- HfOS [P213]: r2SCAN (remark: signs depend on the cell's orientation) r41^el -1.55 pm/V
- tetragonal Ag2GeMgSe4 [I-4]: r²SCAN and r²SCAN+rVV10 low-frequency dielectric constant 10
- γ-aluminum oxide hydroxide [Cmc21]: r²SCAN and r²SCAN+rVV10 ε_inf 2.74, ε_ion 4.41, optical refractive index 1.66, birefringence 0.027, sub-bandgap reflectance 0.061, high-frequency polarizability α∞ 2.78 Å³ per formula unit [expt.: refractive index 1.661 (at 589 nm, greatest principal value, optical mineralogy); AlO(OH) (diaspore, Pnma): size of the birefringence 0.048 (single crystal, at 589 nm)]
- monoclinic MgTe3Zn2 [Cc], conduction-band electrons: HSE06 with spin–orbit coupling largest ratio of power factor to scattering time at 300 K with a thermopower of at least 100 μV/K in magnitude 1.5 ×10¹⁰ W/(m K² s)